Computed values

HSE gives trigonal NbTa₂Mo₃C₆ in #164 an average DOS within approximately ±0.4 eV of the Fermi level of 0.362 states/eV per atom.

GGA-PBEsol gives ZnAl2O4 spinel in Fd-3m (-1.5% biaxial strain in the (001) plane) a lowest zone-center optical phonon frequency (negative if imaginary) of 189.7 cm⁻¹, a directionally averaged lattice thermal conductivity κL at 300 K of 30.89 W/mK, a κph(300 K) perpendicular to the c axis of 30.86 W/mK, a κph ∥ c at 300 K of 30.94 W/mK and an isotropic average of the lattice thermal conductivity tensor at 300 K in the absence of isotopic disorder of 31.80 W/mK. Measurements on unstrained ZnAl2O4 (Fd-3m) find a thermal conductivity of 27.3 W/(m K) (ceramic, 97.0% dense, xenon flash).

PET-OMat-S (machine-learned potential) predicts that Ta5Rh in P4/mmm has a V/N of 17.5 A^3/atom.

PET-MAD-S 1.6 (machine-learned potential) gives LiMoOsAl in F-43m a ΔEf of -0.28 eV per atom.

vdW-DF3-opt2 predicts that orthorhombic MgSr₂P₂ in #36 has a ΔEf of -1.11 eV per atom.

DD-RSH-CAM gives orthorhombic Al₃GaN₄ in #38 (+2% [100] uniaxial strain, lateral dimensions fixed) a calculated Eg (direct) of 5.178 eV. In experiments on Al3GaN4 (alloy, P63mc), the band gap is 5.2 eV (film, doped, 295 K, photoluminescence).

r²SCAN gives tetragonal AgK₂RbO₂ in #139 a conduction-band effective mass of 0.88 m_e.

GW (G0W0 from PBEsol) gives tetragonal AgBSiO₄ in #82 a calculated VBM–CBM gap of 4.93 eV.